HgZnTe2 (Pna21)
functional: r2SCAN+rVV10
theoretical smallest direct gap including spin–orbit coupling (SOC): 0.38 eV

Ra$_2$ZnF$_6$ (I4/mmm)
functional: r²SCAN
theoretical smallest direct gap including spin–orbit coupling (SOC): 6.23 eV

CsK$_2$TeF (P4/mmm)
functional: r2SCAN+rVV10
theoretical smallest direct gap including spin–orbit coupling (SOC): 2.31 eV

CuAlSnSe$_4$ (I$\bar{4}$)
functional: r2SCAN+rVV10
theoretical smallest direct gap including spin–orbit coupling (SOC): 0.87 eV

Mg$_4$HgI$_8$ (C2/m)
functional: r2SCAN+rVV10
theoretical smallest direct gap including spin–orbit coupling (SOC): 3.47 eV

Li$_2$HgGa$_2$I$_6$ (P$\bar{1}$)
functional: r2SCAN+rVV10
theoretical smallest direct gap including spin–orbit coupling (SOC): 2.14 eV

ordered PbZr$_{0.5}$Ti$_{0.5}$O$_3$ (R3)
functional: r²SCAN
theoretical smallest direct gap including spin–orbit coupling (SOC): 2.98 eV

Li$_2$MgHfS$_4$ (I$\bar{4}$m2)
functional: r²SCAN
theoretical smallest direct gap including spin–orbit coupling (SOC): 1.21 eV

KTlHfCl$_6$ (P$\bar{3}$1c)
functional: r2SCAN+rVV10
theoretical smallest direct gap including spin–orbit coupling (SOC): 3.78 eV

AlSbO$_4$ (Pnc2)
functional: r²SCAN
theoretical smallest direct gap including spin–orbit coupling (SOC): 2.95 eV

ordered In$_{0.5}$Al$_{0.5}$I$_2$ (P2$_1$/m)
functional: r2SCAN+rVV10
theoretical smallest direct gap including spin–orbit coupling (SOC): 2.90 eV

CsPbVSe$_4$ (P2$_1$/m)
functional: r2SCAN+rVV10
theoretical smallest direct gap including spin–orbit coupling (SOC): 1.37 eV

SrAgBiTe$_3$ (P2$_1$/m)
functional: r2SCAN+rVV10
theoretical smallest direct gap including spin–orbit coupling (SOC): 0.37 eV

Ra$_3$Ga$_3$NbSi$_2$O$_{14}$ (P321)
functional: r²SCAN
theoretical smallest direct gap including spin–orbit coupling (SOC): 3.95 eV

ordered Ba$_{0.5}$Sr$_{0.25}$Ca$_{0.25}$Te (P2/m)
functional: r2SCAN+rVV10
theoretical smallest direct gap including spin–orbit coupling (SOC): 1.60 eV

Cs$_3$NbPoS$_3$ (R3m)
functional: r2SCAN+rVV10
theoretical smallest direct gap including spin–orbit coupling (SOC): 2.00 eV

KIn$_2$AcI$_6$ (R3)
functional: r2SCAN+rVV10
theoretical smallest direct gap including spin–orbit coupling (SOC): 2.96 eV

In$_4$SnSe$_4$ (Pa$\bar{3}$)
functional: r2SCAN+rVV10
theoretical smallest direct gap including spin–orbit coupling (SOC): 1.25 eV
measured: band gap = 1.6 eV (powder, diffuse reflectance UV-visible spectroscopy)

MgSnTe$_2$ (P3m1)
functional: r2SCAN+rVV10
theoretical smallest direct gap including spin–orbit coupling (SOC): 1.48 eV

ordered Rb$_{1.5}$K$_{0.5}$MgSn (Pm)
functional: r²SCAN
theoretical smallest direct gap including spin–orbit coupling (SOC): 0.69 eV

CsMg$_4$Sb$_3$ (P4/mmm)
functional: r2SCAN+rVV10
theoretical smallest direct gap including spin–orbit coupling (SOC): 1.21 eV

BiTiTaO$_6$ (P$\bar{3}$1c)
functional: r²SCAN
theoretical smallest direct gap including spin–orbit coupling (SOC): 1.98 eV

Sr4Bi2O (I4mm)
functional: r2SCAN+rVV10
theoretical smallest direct gap including spin–orbit coupling (SOC): 0.87 eV

TlSrIO$_6$ (P312)
functional: r²SCAN
theoretical smallest direct gap including spin–orbit coupling (SOC): 2.25 eV